When the K2S (111) surface (No. 225) (thickness t = 17.0 Å) is calculated with LDA, the electron affinity is 1.45 eV.

We ran r²SCAN on the (110) surface of Ac (Fm-3m) (11.7 Å film) and found that its surface energy is 0.70 J/m2.

In experiments on Ga0.75Al0.25As (alloy, F-43m), the band gap is 1.81 eV (film, 300 K, direct, reflectivity). We ran HSE06@PBE on ordered Ga0.75Al0.25As (No. 1) ((001) biaxial strain ε = +1% (a {311} plane of the underlying cubic structure)) and found that its computed widest gap near the Fermi level is 1.367 eV and its computed gap between filled and empty levels is 1.367 eV.

We ran PBE on the point defect N_C (site 1 of 6) in TaSiC2 (No. 156) (1/24 substitution) and found that its substitution energy is -0.90 eV.

When the vacancy-ordered double perovskite Cs2TiCl6 (111) surface (thickness t = 5.9 Å) is calculated with PBE, the ionization energy is 6.65 eV.

As measured, SiO2 (P42/mnm) has an optical gap of 8.75 eV (single crystal, 290 K, optical absorption threshold). We ran HSE06@PBE on stishovite (SiO2) and found that its computed widest gap near the Fermi level is 7.514 eV and its computed gap between filled and empty levels is 7.514 eV.

When NbSSe (No. 186) is calculated with PET-MAD-S 1.6 (machine-learned potential) (remark: doubtful: it includes the strain energy of another functional's geometry), the formation energy is -1.09 eV/atom.

We ran PBE on TaWN2 (No. 44) and found that its lattice constant a is 2.924 Å, its lattice constant b is 5.777 Å, its lattice constant c is 5.041 Å, its density is 15.32 g/cm³, its mean distance to the nearest neighbour is 2.207 Å and its shortest distance between two atoms is 2.204 Å.

We ran LDA on a film, in (110) orientation, of MnZnS2 (≈7-Å-thick layer, film plane {100} in the underlying cubic frame, outermost Mn exchanged for Sn) and found that its density of states within about 0.2 eV of the Fermi level is 0.229 states/eV per atom and its largest spin moment on one atom is 3.714 μB.

We ran PBE on the Ag2CuAl2 (001) surface (No. 12) (thickness t = 4.6 Å) and found that its work function is 4.24 eV.

We ran r²SCAN on the point defect As_O (next to 2 Ti) in Ba3TaTi2O9 (No. 164) (1/18 substitution) (remark: doubtful: it includes the strain energy of another functional's geometry) and found that its substitution energy is 7.45 eV.

As measured, GeS (orthorhombic layered, Pnma) has an ionisation energy of 5.74 eV (XPS). We ran PBE0@PBE on an atomically thin sheet of orthorhombic GeS (No. 62) (1-layer-thick film) and found that its ionization energy is 5.78 eV.

We ran PBEsol on ordered Hf0.5Zr0.5GeO4 (No. 82) and found that its formation energy is -2.72 eV/atom.

When the HfMoP2 (010) surface (No. 44) (thickness t = 8.6 Å) is calculated with LDA, the density of states within about 0.2 eV of the Fermi level is 0.566 states/eV per atom.

Measurements on CoS2 (Pa-3) find an ordered moment of 0.9 μB (pyrite type, for Co, neutron diffraction and NMR). When CoS2 (Pa-3) is calculated with r²SCAN, the density of states within about 0.4 eV of the Fermi level is 0.338 states/eV per atom, the spin polarisation near the Fermi level is 87.72 % and the largest spin moment on one atom is 0.933 μB.

We ran HSE06 on an atomically thin sheet of SnMgO2 (remark: doubtful) and found that its electron affinity is 2.88 eV.

When the HfSnO4 (100) surface (No. 113) (thickness t = 4.8 Å) is calculated with HSE06@PBE, the computed smallest direct gap is 3.890 eV.

We ran r²SCAN on Ag3Pb3AuSb (No. 25) and found that its volume is 25.3 Å³/atom.

When Ti2Al5 (No. 166) is calculated with MACE-MPA-0 (machine-learned potential), the elastic constant C44 is 32.25 GPa and the Poisson's ratio (Hill average) is 0.357.

We ran PBEsol on the fluorite-type PtSn2 (111) surface (thickness t = 7.4 Å) and found that its work function is 4.30 eV.

When the point defect P_Se (site 1 of 4) in SiSSe (No. 1) (12.5% P-doped) is calculated with HSE06@PBE, the computed widest gap near the Fermi level is 1.596 eV, the computed gap between filled and empty levels is 1.418 eV, the net spin moment of the cell is 1 μB and the largest spin moment on one atom is 0.260 μB.

We ran PBE on the MgIn3 (111) surface (No. 221) (thickness t = 8.0 Å) (remark: doubtful) and found that its density of states within about 0.2 eV of the Fermi level is 0.522 states/eV per atom.

We ran PBEsol on the perovskite CaTiO3 (100) surface (No. 62) (thickness t = 10.9 Å) and found that its electron affinity is 3.69 eV.

When the point defect Sb_i^0 in ordered Ga0.5Al0.5Sb (No. 8) (calculated in a cell of 36 atoms) is calculated with LDA, the largest shift of a host atom is 2.116 Å.